According to DFT (PBE), Hg4SnGeSe8 (C2) (+1.2% uniaxial strain along [010]) has a strain energy per atom of 0.303 meV atom⁻¹ and a uniaxial stress (tension positive) of 0.278 GPa. At the GFN1-xTB (tight binding) level, Ge2Si (C2/m) (+0.5% biaxial strain in the (010) plane) (remark: doubtful: the gap is so narrow that the bands may be crossed or inverted) shows a calculated direct band gap of 0.098 eV. According to DFT (LDA), cubic perovskite cesium lead chloride has a mh* (harmonic average over directions) of 0.122 m₀. According to DFT (PBEsol), Au5In3O4 (C2/m) has a density of states within about 0.4 eV of the Fermi energy of 0.180 states/eV per atom. According to DFT (r2SCAN), Al3InP2Sb2 (R3m) has a calculated direct band gap of 0.897 eV. At the DFT (r2SCAN) level, ε-iron monosilicide (P213) (-0.8% uniaxial strain along [111]) shows a cell volume per atom of 10.6 A^3/atom. At the DFT (PBEsol) level, Nb2Ti3N5 (R-3m) (+1.6% biaxial strain in the (10-10) plane, other dimensions held) shows a calculated energy band gap of 0.00 eV. According to DFT (r2SCAN), TaVC2 (P-6) has a crystal density of 9.886 g/cm³, a nearest-neighbor distance averaged over all atoms of 2.075 angstrom, a lattice constant a of 5.060 angstrom, a unit cell dimension c of 5.817 angstrom and an average distance from the V site to its 6 nearest neighbors of 2.077 angstrom. According to HSEsol, cubic SrTiO3 (Pm-3m) (+2% uniaxial strain along [110]) has a calculated direct band gap of 3.511 eV. In experiments on unstrained SrTiO3 (perovskite, Pm-3m), the smallest direct gap is 3.75 eV (ellipsometry). According to GLLB-SC, Zn2SSe (P-4m2) (+1% biaxial strain in the (001) plane) has a me* of 0.15 m₀. According to LAK, Zr4Mo2BN (P-3m1) has a density of states within about 0.2 eV of the Fermi energy of 0.828 states/eV per atom. At the MACE-MPA-0 (machine-learned potential) level, Ru2N (R-3m) (+1.8% shear strain between [0001] and [1-100]) shows a strain energy per atom of 0.505 meV atom⁻¹ and a τ_shear of 0.823 GPa.